With r2SCAN meta-GGA, we obtain for BaCaAgBi (space group F$\bar{4}$3m) an atomic volume of 33 Å3/atom.
With r2SCAN+SOC, we obtain for Y$_2$ZrP$_3$ (space group Fmmm) an atomic volume of 21 Å3/atom.
With DFT (PBEsol), we obtain for Mg6Ga3Si2Ge (space group C2) (-1.6% biaxial strain in the (001) plane) an atomic volume of 19 Å3/atom.
Calculations on CsRb2KH4 (space group P4/mmm) with revTPSS yield an atomic volume of 28 Å3/atom.
Calculations on YSI (space group Pmmn) with optB88-vdW yield an atomic volume of 34 Å3/atom.
Calculations on MgLu$_3$N (space group Pm$\bar{3}$m) with DFT (PBEsol) yield an atomic volume of 21 Å3/atom.
With PET-MAD-S 1.6 (machine-learned potential), we obtain for zinc-blende mercury sulfide an atomic volume of 26 Å3/atom. When it is measured, the volume is 25.05 Å³/atom (diffraction).
Calculations on Na$_3$EuBi$_2$S$_6$ (space group C2/m) with MACE-MPA-0 (machine-learned potential) yield an atomic volume of 25 Å3/atom.
With MACE-MPA-0+D3(BJ) (machine-learned potential), we obtain for MgAgAsO$_4$ (space group Cmcm) an atomic volume of 12 Å3/atom.
With vdW-DF-C09, we obtain for rock-salt cadmium sulfide (space group Fm$\bar{3}$m) (uniaxial strain ∥ [001]: +4.5%) an atomic volume of 21 Å3/atom. In the lab, unstrained CdS (F-43m) shows a volume of 24.81 Å³/atom (diffraction).
With HSE06 hybrid DFT, we obtain for SrZnOTe (space group P63mc) an atomic volume of 24 Å3/atom.
With HSE06 hybrid DFT, we obtain for Rb$_3$Al$_2$GaBi$_3$H$_3$ (space group R3) an atomic volume of 28 Å3/atom.